First-principles data

Task: estimate the r²SCAN result for ordered Mg₀.₅Hg₀.₂₅Zn₀.₂₅Te (space group I-42m, no. 121).
Answer: ρ 5.222 g/cm³, average nearest-neighbor distance 2.716 Å, lattice constant a 6.413 Å, c-axis length 12.76 Å and average distance from Te to its 4 nearest neighbors 2.774 Å

Task: estimate the r²SCAN result for NbTiMo₄ (space group Cmm2, no. 35).
Answer: ρ 9.049 g/cm³, average nearest-neighbor distance 2.712 Å, lattice constant a 3.175 Å, b lattice parameter 4.530 Å, c-axis length 13.39 Å and average of the 8 shortest interatomic distances from the Ti site 2.744 Å

Task: estimate the r²SCAN result for In₃BAs₃Sb (space group Pm, no. 6).
Answer: ρ 5.598 g/cm³, average nearest-neighbor distance 2.407 Å, lattice constant a 7.286 Å, b lattice parameter 4.138 Å, c-axis length 7.349 Å and conventional unit cell angle β 110.1 °

Q: What does r²SCAN give for Ti₂HfZn₃ (space group P4/mmm, no. 123)?
A: The ρ is 8.128 g/cm³, the average nearest-neighbor distance is 2.726 Å, the lattice constant a is 3.177 Å, the c-axis length is 9.521 Å and the average of the 12 shortest interatomic distances from the Hf site is 2.953 Å.

Task: estimate the r²SCAN result for Be4TeSe3 (space group Amm2).
Answer: ρ 4.289 g/cm³, average nearest-neighbor distance 2.254 Å, lattice constant a 3.757 Å, b lattice parameter 8.957 Å, c-axis length 9.216 Å and average of the 4 shortest interatomic distances from the Te site 2.396 Å

Task: estimate the PBEsol result for TaFe₂Rh (space group I4/mmm, no. 139).
Answer: ρ 12.34 g/cm³, average nearest-neighbor distance 2.597 Å, lattice constant a 3.673 Å, c-axis length 7.892 Å and average of the 12 shortest interatomic distances from the Ta site 2.663 Å

Q: What does r²SCAN give for La₂Cu₂I (space group P-6m2, no. 187)?
A: The ρ is 6.387 g/cm³, the average nearest-neighbor distance is 2.922 Å, the lattice constant a is 4.268 Å, the c-axis length is 8.764 Å and the average of the 3 shortest interatomic distances from the Cu site is 2.464 Å.

Q: What does PBEsol give for InBN₂ (space group P-4m2, no. 115)?
A: The ρ is 6.459 g/cm³, the average nearest-neighbor distance is 1.774 Å, the lattice constant a is 2.916 Å, the c-axis length is 4.645 Å and the average of the 4 shortest interatomic distances from the In site is 2.107 Å.

Task: estimate the r²SCAN result for NbB4 (space group Immm).
Answer: ρ 4.959 g/cm³, average nearest-neighbor distance 1.904 Å, lattice constant a 3.029 Å, b lattice parameter 5.118 Å, c-axis length 5.881 Å and average of the 12 shortest interatomic distances from the Nb site 2.340 Å

Task: estimate the r²SCAN result for ordered FrAuSe₀.₂₅S₀.₇₅ (space group Imm2, no. 44).
Answer: ρ 7.022 g/cm³, average nearest-neighbor distance 2.775 Å, lattice constant a 7.262 Å, b lattice parameter 13.89 Å, c-axis length 8.696 Å and average distance from Se to its 2 nearest neighbors 2.439 Å

Task: estimate the r²SCAN result for ordered Mg₀.₅Cd₀.₅S (space group I-42d, no. 122).
Answer: ρ 3.480 g/cm³, average nearest-neighbor distance 2.473 Å, lattice constant a 5.763 Å, c-axis length 11.54 Å and average of the 4 shortest interatomic distances from the S site 2.498 Å

Q: What does r²SCAN give for La₂Ni₃Sn (space group P-6m2, no. 187)?
A: The ρ is 7.281 g/cm³, the average nearest-neighbor distance is 2.676 Å, the lattice constant a is 4.265 Å, the c-axis length is 8.290 Å and the average of the 3 shortest interatomic distances from the Sn site is 2.462 Å.

Q: What does r²SCAN give for NaAgGa₂S₄ (space group I-42m, no. 121)?
A: The ρ is 3.741 g/cm³, the average nearest-neighbor distance is 2.378 Å, the lattice constant a is 5.272 Å, the c-axis length is 12.73 Å and the average of the 4 shortest interatomic distances from the Na site is 2.654 Å.

In experiments on CeC2 (I4/mmm), the density is 5.47 g/cm³ and a = 3.875, c = 6.477 Å (CaC2 type, 5 K, neutron diffraction).
Q: What does PBEsol give for CeC₂ (space group I4/mmm, no. 139)?
A: The ρ is 6.348 g/cm³, the average nearest-neighbor distance is 1.698 Å, the lattice constant a is 3.706 Å, the c-axis length is 6.252 Å and the average of the 10 shortest interatomic distances from the Ce site is 2.655 Å.

Q: What does r²SCAN give for MgZn₂Sc₂O₆ (space group R3m, no. 160)?
A: The ρ is 4.239 g/cm³, the average nearest-neighbor distance is 1.981 Å, the lattice constant a is 3.336 Å, the c-axis length is 41.58 Å and the average Sc-site bond length (first coordination sphere) is 2.095 Å.

Q: What does r²SCAN give for ordered Cd₀.₂₅Zn₀.₇₅Se (space group R3m, no. 160)?
A: The ρ is 5.362 g/cm³, the average nearest-neighbor distance is 2.472 Å, the lattice constant a is 4.076 Å, the c-axis length is 40.31 Å and the average of the 4 shortest interatomic distances from the Se site is 2.507 Å.

Q: What does r²SCAN give for ZnCdSn2O6 (space group R3)?
A: The ρ is 7.158 g/cm³, the average nearest-neighbor distance is 2.057 Å, the lattice constant a is 5.400 Å, the c-axis length is 14.09 Å, the average distance from Zn to its 3 nearest neighbors is 2.050 Å and the average distance from Cd to its 3 nearest neighbors is 2.169 Å.

In the lab, Ti2SiC (P63/mmc) shows a = 3.047, c = 12.804 Å (powder XRD).
Task: estimate the r²SCAN result for Ti₂SiC (space group P6₃/mmc, no. 194).
Answer: ρ 4.385 g/cm³, average nearest-neighbor distance 2.257 Å, lattice constant a 3.047 Å, c-axis length 12.79 Å and average of the 12 shortest interatomic distances from the Si site 2.865 Å

Q: What does r²SCAN give for Hf₂NS (space group P6₃/mmc, no. 194)?
A: The ρ is 11.65 g/cm³, the average nearest-neighbor distance is 2.350 Å, the lattice constant a is 3.346 Å, the c-axis length is 11.85 Å and the average of the 6 shortest interatomic distances from the N site is 2.253 Å.

Measurements on SrAg5 (hexagonal, P6/mmm) find a density of 8.16 g/cm³.
Task: estimate the r²SCAN result for SrAg₅ (space group F-43m, no. 216).
Answer: ρ 8.316 g/cm³, average nearest-neighbor distance 2.958 Å, lattice constant a 7.941 Å and average of the 16 shortest interatomic distances from the Sr site 3.330 Å

Q: What does r²SCAN give for Ta₄CrRu₃N₄ (space group I4mm, no. 107)?
A: The ρ is 13.40 g/cm³, the average nearest-neighbor distance is 2.117 Å, the lattice constant a is 4.260 Å, the c-axis length is 15.49 Å, the average distance from Cr to the nearest atom is 2.082 Å and the average distance from Ru to the nearest atom is 2.101 Å.

Q: What does PBEsol give for ZrMnCo3Cu (space group R3m)?
A: The ρ is 8.615 g/cm³, the average nearest-neighbor distance is 2.459 Å, the lattice constant a is 4.756 Å, the c-axis length is 11.41 Å, the average distance from Co to its 6 nearest neighbors is 2.367 Å and the average distance from Mn to its 6 nearest neighbors is 2.346 Å.

Q: What does r²SCAN+rVV10 give for ordered Sn₀.₂₅Ge₀.₇₅Se₀.₂₅S₀.₅Te₀.₂₅ (space group Pm, no. 6)?
A: The ρ is 5.086 g/cm³, the average nearest-neighbor distance is 2.534 Å, the lattice constant a is 4.739 Å, the b lattice parameter is 3.860 Å, the c-axis length is 10.84 Å and the conventional unit cell angle β is 90.47 °.

Q: What does r²SCAN give for HfZn₂Ga (space group F222, no. 22)?
A: The ρ is 9.494 g/cm³, the average nearest-neighbor distance is 2.824 Å, the average distance from Ga to its 12 nearest neighbors is 2.863 Å and the average distance from Zn to its 12 nearest neighbors is 2.863 Å.

Q: What does r²SCAN give for Ru₂Ga₃ (space group I4/mmm, no. 139)?
A: The ρ is 9.913 g/cm³, the average nearest-neighbor distance is 2.576 Å, the lattice constant a is 3.110 Å, the c-axis length is 14.24 Å and the average of the 14 shortest interatomic distances from the Ga site is 2.793 Å.

Q: What does r²SCAN give for Hf₃Ru₂Co (space group P4/mmm, no. 123)?
A: The ρ is 13.48 g/cm³, the average nearest-neighbor distance is 2.761 Å, the lattice constant a is 3.213 Å, the c-axis length is 9.505 Å and the average of the 8 shortest interatomic distances from the Co site is 2.737 Å.

Task: estimate the r²SCAN result for B₅PAsSb₃ (space group R3m, no. 160).
Answer: ρ 5.481 g/cm³, average nearest-neighbor distance 2.113 Å, lattice constant a 3.556 Å, c-axis length 43.60 Å and average of the 4 shortest interatomic distances from the B site 2.180 Å

Q: What does r²SCAN give for TiCu2 (space group P6/mmm)?
A: The ρ is 7.438 g/cm³, the average nearest-neighbor distance is 2.468 Å, the lattice constant a is 4.226 Å, the c-axis length is 2.526 Å and the average of the 11 shortest interatomic distances from the Cu site is 2.623 Å.

Q: What does r²SCAN give for ZrCdGa₂ (space group P4/mmm, no. 123)?
A: The ρ is 7.817 g/cm³, the average nearest-neighbor distance is 2.929 Å, the lattice constant a is 4.254 Å, the c-axis length is 4.028 Å and the average of the 12 shortest interatomic distances from the Cd site is 2.955 Å.

Q: What does r²SCAN give for Mg₃AlGaO₆ (space group R3m, no. 160)?
A: The ρ is 3.716 g/cm³, the average nearest-neighbor distance is 1.936 Å, the lattice constant a is 3.178 Å, the c-axis length is 40.70 Å and the average of the 6 shortest interatomic distances from the Al site is 2.046 Å.

Q: What does r²SCAN give for Mg₂RuZn (space group Imm2, no. 44)?
A: The ρ is 5.692 g/cm³, the average nearest-neighbor distance is 2.662 Å, the lattice constant a is 3.444 Å, the b lattice parameter is 4.201 Å, the c-axis length is 8.672 Å and the average of the 14 shortest interatomic distances from the Zn site is 2.923 Å.

Q: What does r²SCAN+rVV10 give for Sn₂As₂STe₄ (space group P-3m1, no. 164)?
A: The ρ is 6.126 g/cm³, the average nearest-neighbor distance is 2.899 Å, the lattice constant a is 4.147 Å, the c-axis length is 16.92 Å and the average of the 6 shortest interatomic distances from the As site is 2.928 Å.